Cs$_2$Tl$_2$Cl$_3$F$_3$ (R3m, #160) by GGA-PBE → unit cell dimension a 7.472 Å, lattice parameter c 18.14 Å
CoCu (100) surface (C2/m, #12), 16.2 Å thick film by LDA (remark: doubtful: it includes the strain energy of another functional's geometry) → surface energy γ 2.3 J/m^2
B$_4$PN$_3$ (Cm, #8) by MACE-MPA-0 (machine-learned potential) → G$_H$ 134.6 GPa, Hill-averaged Young's modulus 340.7 GPa, maximum zone-centre vibrational frequency of the computational cell 847.2 1/cm, formation energy referenced to the P63mc phases of BN and BP 509.2 meV atom⁻¹, Poisson's ratio (Voigt–Reuss–Hill average) 0.265, Vickers hardness (empirical model) 20.33 GPa
CsRbCu$_2$O$_4$ (Amm2, #38) by GGA-PBEsol → formation enthalpy -1.0 eV per atom
MgCd2HgSe4 (Cm) by GGA-PBEsol (remark: without LO-TO splitting) → highest-frequency Γ mode without LO–TO splitting 280 1/cm
zinc-blende indium antimonide (110) surface (F$\bar{4}$3m, #216), 4.6 Å thick film by MS2 → E$_{vac}$ − E$_{CBM}$ 3.8 eV [measured: electron affinity 4.59 eV (single crystal, (110) face, photoelectric threshold minus gap)]
indium monotelluride (010) surface (C2/m, #12), 6.7 Å thick film by HSE (remark: doubtful: the step to a band edge, which was taken from another method's bands, may not hold here) → calculated band gap 0.7 eV [measured: bulk InTe (tetragonal TlSe-type, I4/mcm): band gap 0.4 eV (77 K, scanning tunnelling spectroscopy)]
In2Al2Se3Te3, neutral Te-on-In antisite (5-fold site) in a sheet, 20-atom cell by GGA-PBE (remark: doubtful) → WF 4.8 eV
MoPAs (010) surface (Cmc2$_1$, #36), 17.3 Å thick film by GGA-PBEsol → WF 4.8 eV
PbSiGe$_2$ (11$\bar{2}$0) surface (R3m, #160), 10.6 Å thick film by GGA-PBE → mean NN distance 2.514 Å, film thickness t from the outermost nuclear positions 9.698 Å, closest atom–atom distance 2.422 Å
ScInGaN$_3$ (Cm, #8) by mBJ → CBM effective mass 0.24 mₑ
NaLiTaNbO6 (R3) by AM05 → formation enthalpy -2.6 eV per atom
In$_2$Ga$_4$P$_2$Sb$_3$As (P1, #1) by r²SCAN → calculated density 5.262 g/cm3, mean NN distance 2.475 Å, unit cell dimension a 7.280 Å, lattice parameter b 7.295 Å, lattice parameter c 7.330 Å, mean bond length at the As site for 4-fold coordination 2.540 Å
Hf$_3$CN$_2$ (P2$_1$/m, #11), neutral carbon-site vacancy, 24 atoms per supercell, pure elements as reference by r²SCAN → energy of formation 2.6 eV
Nb$_2$TiMoS$_8$ (Pm, #6) by r²SCAN → mean bond length at the Ti site for 6-fold coordination 2.416 Å, mean bond length at the Mo site for 6-fold coordination 2.412 Å
Pb$_4$Se$_3$Te (R$\bar{3}$m, #166), neutral selenium-site vacancy (site 2 of 2), periodic cell with 32 atoms by GGA-PBEsol → mean outward relaxation of the nearest neighbours around the defect -0.064 Å, maximum host-atom displacement Δr$_{max}$ 0.137 Å